First-principles data

r2SCAN gives a neutral vacancy on the oxygen sublattice (site 2 of 3) in GeSi2O6 in C2, monoclinic (36-atom cell, from the pure elements) (remark: doubtful: it includes the strain energy of another functional's geometry) a defect formation energy of 5.89 eV.
PBEsol predicts that ordered Sn0.5Ge0.5Te in R3m, rhombohedral has an energy of formation of -0.19 eV per atom.
PBEsol gives ordered Sc0.5Al0.5N(11-20) in P3m1, trigonal (5.0 Å film) a surface energy of 1.71 J/m².
WC predicts that ordered Si0.75Ge0.25O2 in P3, trigonal has a theoretical band gap of 4.59 eV.
r2SCAN gives intermetallic Li5In4(0001) in P-3m1, trigonal (8.8 Å film) (remark: doubtful) a work function of 2.87 eV.
PBEsol gives a (110) slab of niobium tungsten carbide NbWC2 in P4/mmm, tetragonal (4.4 Å film) a mean distance to the nearest neighbour of 2.093 Å, a distance between the film's outermost nuclei of 2.194 Å and a shortest distance between two atoms of 2.057 Å.
rVV10 gives the magnesium cadmium lead oxide MgCdPb2O4 in I4mm, tetragonal an energy of formation of -1.39 eV per atom.
PBE gives Sn3Ge4Si5 in P3m1, trigonal a theoretical gap between filled and empty levels of 0.046 eV.
PW91 gives the (11-20) surface of MgBC in P-6m2 (10.0 Å film) (remark: doubtful: it includes the strain energy of another functional's geometry) a surface energy of 1.43 J/m².
PBE gives YNi2Ge2 in I4/mmm a lattice constant a of 4.073 Å and a lattice constant c of 9.816 Å. As measured, it has a = 4.042, c = 9.776 Å (ThCr2Si2 type).
PBE predicts that a neutral vacancy on the gallium sublattice in GaAlAsSb in R3m, rhombohedral (under +0.8% of biaxial strain in the (0001) plane (on the ordered crystal's own axes), 28-atom cell, from the pure elements) (remark: doubtful) has a defect formation energy of 2.09 eV.
PET-MAD-S 1.6 (machine-learned potential) predicts that chalcopyrite copper indium diselenide in I-42d, tetragonal has a volume of 24.6 Å³ per atom. In experiments on CuInSe2 (I-42d), the volume is 24.26 Å³/atom (diffraction).
PBE+D3(BJ) predicts that Bi2SbAsS4I4 in Pm (remark: doubtful: the cell and its end members may not have kept one structure) has an energy of mixing from BiSbS2I2 and BiAsS2I2 in the Pmc21 structure of 0.703 meV/atom.
rev-vdW-DF2 predicts that a nanosheet of ordered W0.5Mo0.5O3 in Pmn2_1, orthorhombic (2 layers) has a cleavage energy of 0.28 J/m².
HSE06@PBE gives a nanosheet of In3Ga3Se4Te2 in Cm, monoclinic (1 layer) a theoretical band gap of 2.18 eV.
LDA gives the (010) surface of CaF2 in Pnma (8.9 Å film) an ionization potential of 7.76 eV. Measurements on CaF2 (Fm-3m) find an ionisation energy of 11.96 eV (printed as work function, Fermi energy plus half the gap).
PBE+D3(BJ) gives a nanosheet of GeCrTe3 in R-3, rhombohedral (2 layers) a cleavage energy of 0.45 J/m².
PBEsol gives N substituting for O in α-quartz GeO2 in P3121 (5.56% N) a lattice constant a of 5.006 Å, a lattice constant c of 5.710 Å, a mean distance from the doped site to its 2 nearest neighbours of 1.851 Å and a change in volume per atom of 0.076 %.
GFN1-xTB (tight binding) gives the tantalum tungsten selenide TaW3Se8 in Pmm2, orthorhombic a density of states within about 0.4 eV of the Fermi level of 0.290 states/eV per atom.
GFN1-xTB (tight binding) predicts that TaMo3S5Se3 in Pm, monoclinic has a bulk modulus of 54 GPa.
r2SCAN+rVV10 predicts that SnGeSSe(11-20) in R3m, rhombohedral (6.0 Å film) has an ionization potential of 5.10 eV.
PBEsol gives CuAu-ordered AlGaN2 in P-4m2 a highest zone-centre vibration of the computed cell of 700.6 cm⁻¹ and an energy of mixing from GaN and AlN in the F-43m structure of 1.487 meV/atom.
r2SCAN gives ordered TiGe0.5Si1.5(100) in C2, monoclinic (4.2 Å film) (remark: doubtful: it includes the strain energy of another functional's geometry) a surface energy of 1.51 J/m².
PBE0@PBE gives a nanosheet of ordered SbCl1.5I1.5 in P31m, trigonal (2 layers) (remark: doubtful) an ionization potential of 7.75 eV.